First-principles data

## ordered Ge<sub>0.5</sub>Sn<sub>0.5</sub>Se<sub>2</sub>, nanosheet, biaxially strained in plane by +1.6%
PET-OMAD-S (machine-learned potential) results
remark: without LO-TO splitting
highest-frequency Γ mode without LO–TO splitting: 266 cm-1

## PbZnSe2 in R-3m
DFT-LDA results
remark: without LO-TO splitting
highest-frequency Γ mode without LO–TO splitting: 224 cm-1

## zinc-blende aluminum arsenide, -3% (001) biaxial strain, out-of-plane dimension fixed
r2SCAN meta-GGA results
remark: without LO-TO splitting
highest-frequency Γ mode without LO–TO splitting: 388 cm-1
expt.: unstrained AlAs (zinc blende, F-43m): highest zone-centre phonon = 363 cm⁻¹ (Raman)

## vacancy-ordered double perovskite cesium hexachlorostannate(IV), +1% isotropic strain within the (001) plane
PET-OMAD-S+D3(BJ) (machine-learned potential) results
remark: without LO-TO splitting
highest-frequency Γ mode without LO–TO splitting: 302 cm-1
expt.: unstrained Cs2SnCl6 (vacancy-ordered double perovskite, Fm-3m): highest zone-centre phonon = 308 cm⁻¹ (powder, Raman spectroscopy)

## CuPt-type In<sub>0.5</sub>Al<sub>0.5</sub>P
DFT (PBEsol) results
remark: without LO-TO splitting
highest-frequency Γ mode without LO–TO splitting: 418 cm-1

## GeBi<sub>2</sub>Te<sub>4</sub> in R-3m, rhombohedral, under 8 GPa pressure
rVV10 results
remark: without LO-TO splitting
highest-frequency Γ mode without LO–TO splitting: 163 cm-1
expt.: GeBi2Te4 (R-3m) at ambient pressure: highest zone-centre phonon = 152 cm⁻¹ (single crystal, 300 K, Raman scattering)

## TaGa<sub>3</sub> in I4/mmm, tetragonal, -1% isotropic strain within the (001) plane
PET-OMAD-S (machine-learned potential) results
remark: without LO-TO splitting
highest-frequency Γ mode without LO–TO splitting: 231 cm-1

## Cd<sub>2</sub>HgS<sub>2</sub>Se in Cm, monoclinic
DFT-LDA results
remark: without LO-TO splitting
highest-frequency Γ mode without LO–TO splitting: 295 cm-1

## SnSe2, sheet, +2.4% uniaxial strain in its plane, at right angles to a shortest lattice vector
DFT (PBE) results
remark: without LO-TO splitting
highest-frequency Γ mode without LO–TO splitting: 245 cm-1

## yttrium tantalate (YTaO<sub>4</sub>) in P-4m2, tetragonal
MACE-MPA-0 (machine-learned potential) results
remark: without LO-TO splitting
highest-frequency Γ mode without LO–TO splitting: 655 cm-1
expt.: YTaO4 (C2/c): highest zone-centre phonon = 825 cm⁻¹ (powder, Raman at room temperature)

## MgGeTi2O6 in R3
SevenNet-l3i5 (machine-learned potential) results
remark: without LO-TO splitting
highest-frequency Γ mode without LO–TO splitting: 618 cm-1

## ordered InP<sub>0.5</sub>As<sub>0.5</sub> in P-4m2, tetragonal, +1.5% isotropic strain within the (001) plane
PET-OMAD-S (machine-learned potential) results
remark: without LO-TO splitting
highest-frequency Γ mode without LO–TO splitting: 292 cm-1

## SrCuN in P6<sub>3</sub>/mmc, hexagonal
MACE-MPA-0 (machine-learned potential) results
remark: without LO-TO splitting
highest-frequency Γ mode without LO–TO splitting: 211 cm-1

## tungsten disulphide (WS<sub>2</sub>), nanosheet, biaxially strained in plane by +2%
DFT (PBE) results
remark: without LO-TO splitting
highest-frequency Γ mode without LO–TO splitting: 416 cm-1

## antifluorite Mg2Sn in Fm-3m, on the lattice of Mg2Pb
vdW-DF2 results
remark: without LO-TO splitting
highest-frequency Γ mode without LO–TO splitting: 190 cm-1
expt.: unstrained Mg2Sn (antifluorite, Fm-3m): highest zone-centre phonon = 221 cm⁻¹ (ceramic, 300 K, Raman spectroscopy)

## Al<sub>3</sub>P<sub>2</sub>As in P3m1, trigonal, +1% strain along [0001], no Poisson relaxation
DFT (PBE) results
remark: without LO-TO splitting
highest-frequency Γ mode without LO–TO splitting: 448 cm-1

## gallium(II) telluride (GaTe), nanosheet, biaxially strained in plane by +1.6%
PET-OMat-S+D3(BJ) (machine-learned potential) results
remark: without LO-TO splitting
highest-frequency Γ mode without LO–TO splitting: 275 cm-1

## LaScTa2O8 in Cm
MACE-MPA-0+D3(BJ) (machine-learned potential) results
remark: without LO-TO splitting
highest-frequency Γ mode without LO–TO splitting: 883 cm-1

## YSc<sub>2</sub>N<sub>3</sub> in P-3m1, trigonal, uniaxially strained by +2% along [0001]
PW91 results
remark: without LO-TO splitting
highest-frequency Γ mode without LO–TO splitting: 591 cm-1

## CdC<sub>12</sub>, nanosheet
DFT (PBEsol) results
remark: without LO-TO splitting
highest-frequency Γ mode without LO–TO splitting: 1515 cm-1

## ordered In<sub>0.5</sub>Ga<sub>0.5</sub>S in P-6m2, hexagonal, lattice fixed to that of InGaSe<sub>2</sub>
MACE-MPA-0+D3(BJ) (machine-learned potential) results
remark: without LO-TO splitting
highest-frequency Γ mode without LO–TO splitting: 293 cm-1

## Hf3ZrSe8 in P-42m
SevenNet-0+D3(BJ) (machine-learned potential) results
remark: without LO-TO splitting
highest-frequency Γ mode without LO–TO splitting: 205 cm-1

## ordered Ta<sub>0.25</sub>Nb<sub>0.75</sub>P in C2, monoclinic, +3% isotropic strain within the (001) plane
DFT (PBEsol) results
remark: without LO-TO splitting
highest-frequency Γ mode without LO–TO splitting: 395 cm-1

## wurtzite AlN in P63mc, on the lattice of GaN
PET-OMAD-S (machine-learned potential) results
remark: without LO-TO splitting
highest-frequency Γ mode without LO–TO splitting: 649 cm-1
expt.: AlN (F-43m): highest zone-centre phonon = 646 cm⁻¹ (film, infrared spectroscopic ellipsometry)